First-principles data

Crystal	Space group	System	Functional	Remark	Result	experiment
FeS₂	-	thin film exposing the (001) face, ~8 Å thick	PBE	-	electron affinity 4.0 eV	-
M'-TaYO₄	-	(010) facet, slab thickness = 11.1 Å	PBEsol	-	calculated band gap 4.0 eV	TaYO4 (P2/c): optical gap = 5.1 eV (at an unstated temperature, from absorption and luminescence, on a powder)
cubic InTl₂LiF₆	Fm3̄m, no. 225	-	r2SCAN	-	calculated widest gap near the Fermi level 4.468 eV; calculated gap between filled and empty levels 4.468 eV	-
monoclinic Ca₄PSbI₂	C2/m, no. 12	-	LAK	-	calculated band gap 1.5 eV	-
tetragonal HgCd₂Te₃	I4̄m2, no. 119	(100) facet, slab thickness = 7.1 Å	LDA	doubtful: it includes the strain energy of another functional's geometry	surface energy 0.4 J/m2	-
tetragonal NiCoFe₂	P4/mmm, no. 123	-	LDA	-	energy of formation 0.1 eV/atom	-
monoclinic Mg₂GeSiN₄	Pc, no. 7	O incorporated on the N sublattice (O_{N}) (site 1 of 4), 1 out of 16	PBE+D3	doubtful: it includes the strain energy of another functional's geometry	substitution energy -0.6 eV	-
rutile GeO₂	-	(100) facet, slab thickness = 8.9 Å	r2SCAN	-	calculated band gap 2.9 eV	bulk GeO2 (rutile, P42/mnm): optical gap = 5.35 eV (direct-allowed transition)
tetragonal RuCoAl₂	P4/mmm, no. 123	-	r2SCAN	doubtful	density of states within about 0.4 eV of the Fermi level 0.464 states/eV per atom	-
Sr3AsBr3	Pm-3m	neutral Br-on-As antisite, 28-atom cell	PBEsol	-	net spin moment of the cell 0.008 μB; largest spin moment on one atom 0.000 μB	-
ThTc2Si2	I4/mmm	La substituting for Th, under +1.6% of biaxial strain in the (001) plane (on the ordered crystal's own axes), 1 in 5	r2SCAN	-	density of states within about 0.4 eV of the Fermi level 0.830 states/eV per atom	-
rock-salt AlAs	Fm-3m	-	PBEsol+SOC	-	density of states within about 0.2 eV of the Fermi level 0.393 states/eV per atom; mean Fermi velocity 7.374 10⁵ m/s	-
ThCr2Si2-type Rh₂BaAs₂	-	neutral N interstitial defect (Nᵢ), 25-atom supercell, referenced to the pure elements	PBEsol	-	defect formation energy 1.7 eV	-
TaNb3S4Se4	P3m1	-	optB88-vdW	doubtful	density of states within about 0.4 eV of the Fermi level 0.687 states/eV per atom	-
trigonal Co₂Ir	P3̄m1, no. 164	Ni incorporated on the Ir sublattice (Ni_{Ir}), -0.8% equibiaxial strain parallel to (0001), Ni doping level 25%	WC	-	density of states within about 0.4 eV of the Fermi level 1.120 states/eV per atom; spin polarisation near the Fermi level -25.18 %; net spin moment of the cell 13.78 μB; largest spin moment on one atom 1.733 μB	-
tetragonal CuNaSe	P4/nmm, no. 129	(100) facet, slab thickness = 6.0 Å	PBEsol	-	surface energy 0.4 J/m2	-
Cs2HfCl6	Fm-3m	(111) surface, 11.9 Å film	HSE06@PBE	-	calculated band gap 5.9 eV	bulk Cs2HfCl6 (Fm-3m): optical gap = 5.6 eV (powder, photoluminescence excitation maximum of the intrinsic 375 nm emission)
cubic LaB₆	Pm3̄m, no. 221	-	r2SCAN+D3(BJ)	-	density of states within about 0.2 eV of the Fermi level 0.123 states/eV per atom	-
trigonal Al₂InP₃	P3m1, no. 156	(112̄0) facet, slab thickness = 4.0 Å	LDA	-	ionization energy 6.0 eV	-
Sb₂S₃	-	I incorporated on the S sublattice (I_{S}) (6-fold site) in a sheet, in-plane strain ε_xx = ε_yy = -0.5%, 16.7% I	LDA	doubtful	work function 5.3 eV	-
tetragonal rutile VO₂	-	(100) facet, slab thickness = 11.5 Å	PBE+U	doubtful: it includes the strain energy of another functional's geometry	surface energy 0.2 J/m2	-
monoclinic TiSiC₂	Cm, no. 8	-	r2SCAN+D3(BJ)	doubtful: it includes the strain energy of another functional's geometry	energy of formation -0.2 eV/atom	-
W3Ge2Si4	C2/m	(100) surface, 5.9 Å film	LDA	-	mean distance to the nearest neighbour 2.438 Å; distance between the film's outermost nuclei 5.354 Å; shortest distance between two atoms 2.359 Å	-
WTa₃S₈	-	two-dimensional crystal	PBE	doubtful	density of states within about 0.4 eV of the Fermi level 0.516 states/eV per atom	-